DFT results

Al2Te3 [Cc] was studied in PBEsol, where its average volume per atom equals 31.1 Å³ per atom. tetragonal YZrAs [P4/nmm, #129] was studied in PET-OMAD-S (machine-learned potential), where its average volume per atom equals 21.6 Å³ per atom. orthorhombic Ir₄NiPd₄ [Imm2, #44] was studied in HSE06, where its average volume per atom equals 13.9 Å³ per atom. CrPt3 [P63/mmc] was studied in r²SCAN+rVV10, where its average volume per atom equals 14.6 Å³ per atom. In the lab, CrPt3 (Pm-3m) shows a volume of 14.52 Å³/atom (diffraction). Within MACE-MPA-0 (machine-learned potential), tetragonal Na₂CuN [P4/mmm, #123] is found to have an average volume per atom of 21.6 Å³ per atom. Hf4CoZn [P4/mmm] was studied in r2SCAN, where its average volume per atom equals 18.7 Å³ per atom. Be4SiC3N8 [C2] was studied in HSE06, where its average volume per atom equals 6.6 Å³ per atom. Within PET-OMat-S (machine-learned potential), monoclinic LaCo [P2₁/m, #11] is found to have an average volume per atom of 22.7 Å³ per atom. Within rVV10, triclinic TaSnS₂Se₂ [P-1, #2] is found to have an average volume per atom of 24.5 Å³ per atom. BaIr2Sn2 [Fddd] was studied in PET-OMAD-S (machine-learned potential), where its average volume per atom equals 24.4 Å³ per atom. orthorhombic BaEuCu₂Ga₄ [Amm2, #38] was studied in r2SCAN, where its average volume per atom equals 21.5 Å³ per atom. tetragonal V₈N [P4₂/mnm, #136] was studied in SevenNet-l3i5 (machine-learned potential), where its average volume per atom equals 12.6 Å³ per atom. Within PBEsol, rhombohedral InGaZnO₄ (IGZO) [R3m, #160] is found to have an average volume per atom of 11.7 Å³ per atom. orthorhombic Pt₄Zn₃Al [Fmmm, #69] was studied in PBEsol, where its average volume per atom equals 14.0 Å³ per atom. Within MACE-MPA-0 (machine-learned potential), Co3Pt4Cu [P4/mmm] is found to have an average volume per atom of 13.6 Å³ per atom. monoclinic PtGeSb [P2₁/c, #14] was studied in PET-MAD-S 1.6 (machine-learned potential), where its average volume per atom equals 20.8 Å³ per atom. Within PET-OMAD-S (machine-learned potential), SrPt2As2 [P21/c] is found to have an average volume per atom of 19.6 Å³ per atom. orthorhombic BaSrGa₄Te₈ [C222, #21] was studied in vdW-DF3-opt2, where its average volume per atom equals 33.6 Å³ per atom. Within rVV10, trigonal Li₂ThBr₆ [P-31m, #162] is found to have an average volume per atom of 29.3 Å³ per atom. orthorhombic TaW₃Mo [Fmm2, #42] was studied in HSE06, where its average volume per atom equals 16.1 Å³ per atom. Within Tersoff (force field), orthorhombic Si₃Ge₅ [Amm2, #38] is found to have an average volume per atom of 23.0 Å³ per atom. orthorhombic Ga₂BP₂Sb [F222, #22] was studied in MACE-MPA-0 (machine-learned potential) (remark: doubtful: it relaxed to a cell whose proportions differ from the given one's by over 8%), where its average volume per atom equals 19.3 Å³ per atom. Within PBEsol, trigonal NaCu₄Se₄ [P-3m1, #164] is found to have an average volume per atom of 18.8 Å³ per atom. orthorhombic Ni₈In₃AuZn₄ [Immm, #71] was studied in PBEsol, where its average volume per atom equals 13.1 Å³ per atom.